SevenNet-l3i5 (machine-learned potential) run on LaAu4ZnIn (space group I-4m2) (remark: without LO-TO splitting) finished: highest phonon wavenumber at q = 0 (without LO–TO splitting) = 199 1/cm
rVV10 run on CuAlSe2 (space group P4_2/m) finished: volume per atom = 26 A^3/atom; vs experiment: CuAlSe2 (I-42d): volume 21.54 Å³/atom (diffraction)